Task: estimate the GFN1-xTB (tight binding) result for Pb3 Se3 Sn1 Te1 [Amm2].
Answer: Voigt–Reuss–Hill shear modulus 44.59 GPa, isotropic Young's modulus in the Voigt–Reuss–Hill (VRH) scheme 114.6 GPa, Poisson's ratio (Hill) 0.285, longitudinal wave speed cL in a polycrystal 4.090 km s⁻¹, polycrystalline transverse sound velocity 2.244 km s⁻¹ and Debye temperature from elastic constants 251.7 K

Q: What does G0W0+BSE give for Li1 N3 [R-3m] (+1.12% shear strain between [0001] and [1-100])?
A: The binding energy E_bind of the lowest momentum-direct exciton is 3.228 eV and the BSE refractive index at 589 nm is 1.696.

Task: estimate the DFT-PBEsol result for Ti7Fe4Co2 [C2/m] (at 6 GPa).
Answer: longest Fe–X distance (X = first-shell neighbor) 2.889 Å and relative volume variation -3.352 %

Task: estimate the PET-OMAD-S (machine-learned potential) result for Hg2Zn2SSe3 [R3m].
Answer: Voigt–Reuss–Hill shear modulus 19.48 GPa, isotropic Young's modulus in the Voigt–Reuss–Hill (VRH) scheme 52.39 GPa, elastic stiffness coefficient c11 81.13 GPa, elastic stiffness coefficient c12 39.07 GPa, elastic stiffness coefficient c13 40.30 GPa and elastic stiffness coefficient c33 108.5 GPa

Q: What does DFT-HSE06 give for C1 Hf2 Te1 [P6_3/mmc]?
A: The computed band gap Eg is 0.0 eV.

Q: What does PET-OMat-S (machine-learned potential) give for Pb3MgSnSe5 [R-3m] (R-3m order with 0% unlike pairs)?
A: The atomic volume is 28 Å^3/atom.

Q: What does HSE06+BSE give for F4 Tl2 Zn1 [I4/mmm] (-2% biaxial strain in the (001) plane)?
A: The 589 nm reflectivity is 12.22 % and the optical constant n at 589 nm is 2.075.

Q: What does DFT-r2SCAN give for In2 S1 Te1 [Ima2] (+2.4% biaxial strain in the (001) plane)?
A: The strain energy is 4.709 meV atom⁻¹ and the ⟨σ∥⟩ (tension positive) is 1.055 GPa.

Task: estimate the SevenNet-l3i5 (machine-learned potential) result for Mn2Pd5Co [P3m1].
Answer: ΔEf 0.0 eV/atom

Task: estimate the DFT-PBEsol result for Y3Co4As4 [Immm].
Answer: atomic volume 16 Å^3/atom

Q: What does DFT-PBEsol give for SrPbO3 [Pm-3m]?
A: The ΔEf is -1.7 eV/atom.
Measurements on SrPbO3 (Pnma) find a formation enthalpy of -949.4 kJ/mol (powder, 298.15 K, isoperibol solution calorimetry in 6M HCl).

Task: estimate the DFT-HSE06 result for AlIn [Amm2] (remark: doubtful: it includes the strain energy of another functional's geometry).
Answer: total energy with respect to the Pmma-ordered phase 14.71 meV atom⁻¹